First-principles data

Task: estimate the GGA-PBEsol result for HfO2 (Pca21) (+4.5% shear strain between [100] and [010]).
Answer: energy relative to the unstrained structure 9.467 meV atom⁻¹ and shear stress σs 6.064 GPa

Q: What does GGA-PBE give for Ag2AuSn (Pmm2) (on the lattice of Ag2CuSn)?
A: The near-Fermi-level density of states (DOS, window half-width ≈ 0.2 eV) is 0.257 states/eV per atom.

Q: What does PBE+D4 give for a two-dimensional crystal of GaTe (+1.5% biaxial strain in its plane)?
A: The VBM depth below vacuum is 5.3 eV.

Q: What does GGA-PBEsol give for rock-salt KBr (Fm-3m)?
A: The mean atomic volume is 35 Å³ per atom.
Measurements on it find a volume of 35.69 Å³/atom (diffraction).

Task: estimate the PET-OMAD-S (machine-learned potential) result for CuAu-ordered CuInS2 (P-4m2) (+2% uniaxial strain along [100], other dimensions held).
Answer: minimum optical phonon frequency ω_min at the Γ point (imaginary modes negative) 64.47 1/cm

Q: What does GGA-PBEsol give for orthorhombic Ni4AuCuSn2 (#38)?
A: The near-Fermi-level density of states (DOS, window half-width ≈ 0.2 eV) is 0.585 states/eV per atom.

Task: estimate the RPBE result for MgCu2-type BaPd2 (+2.4% biaxial strain in the (001) plane, other dimensions held) (remark: doubtful).
Answer: near-Fermi-level density of states (DOS, window half-width ≈ 0.2 eV) 0.271 states/eV per atom

Task: estimate the r²SCAN result for nickeline (NiAs) (#194) (-2.4% biaxial strain in the (0001) plane).
Answer: near-Fermi-level density of states (DOS, window half-width ≈ 0.2 eV) 0.469 states/eV per atom, energy relative to the unstrained structure 13.35 meV atom⁻¹ and mean in-plane normal stress in the tension-positive convention -6.378 GPa